Calculated properties

Q: What does LDA+SOC give for BAlNP (P3m1)?
A: The N(E) within ~0.2 eV of E<sub>F</sub> is 0.270 states/eV per atom.

Q: What does GGA-PBEsol give for CuSnO2 (I4mm)?
A: The N(E) within ~0.2 eV of E<sub>F</sub> is 0.547 states/eV per atom and the average electron speed at the Fermi level is 3.144 10⁵ m/s.

Task: estimate the LAK result for W2C (P-3m1) (on the lattice of Ta2C).
Answer: N(E) within ~0.2 eV of E<sub>F</sub> 0.515 states/eV per atom and average electron speed at the Fermi level 6.566 10⁵ m/s

Measurements on Ir (Fm-3m) find a shear modulus of 200 GPa, a Young's modulus of 517 GPa, a C11 of 580 GPa (single crystal, 300 K) and a C12 of 242 GPa (single crystal, 300 K).
Q: What does r2SCAN+rVV10 give for Ir?
A: The N(E) within ~0.2 eV of E<sub>F</sub> is 0.873 states/eV per atom, the average electron speed at the Fermi level is 8.217 10⁵ m/s, the polycrystalline shear modulus in the Voigt-Reuss-Hill approximation is 250.1 GPa, the aggregate Young's modulus Y (VRH) is 618.1 GPa, the elastic tensor component C<sub>11</sub> is 656.7 GPa and the elastic tensor component C<sub>12</sub> is 256.1 GPa.

Task: estimate the SCAN result for the tin silicide Sn<sub>2</sub>Si (Imma) (+0.5% axial strain in the [010] direction).
Answer: N(E) within ~0.2 eV of E<sub>F</sub> 0.068 states/eV per atom

Q: What does optB88-vdW give for TaMoCuAl<sub>5</sub> intermetallic (P4/mmm)?
A: The N(E) within ~0.2 eV of E<sub>F</sub> is 0.425 states/eV per atom.

Task: estimate the GGA-PBE result for Ni3Zn2Al (P4/mmm) (-1.2% uniaxial strain along [110]).
Answer: N(E) within ~0.2 eV of E<sub>F</sub> 0.467 states/eV per atom, elastic strain energy 0.388 meV atom⁻¹ and axial stress under uniaxial loading (tensile positive) -0.806 GPa

Q: What does GGA-PBEsol give for CrB-type NiB (uniaxial ε_[001] = +1.5%, ε<sub>⊥</sub> = 0)?
A: The N(E) within ~0.2 eV of E<sub>F</sub> is 0.288 states/eV per atom, the average electron speed at the Fermi level is 4.772 10⁵ m/s, the elastic strain energy is 2.326 meV atom⁻¹ and the axial stress under uniaxial loading (tensile positive) is 6.288 GPa.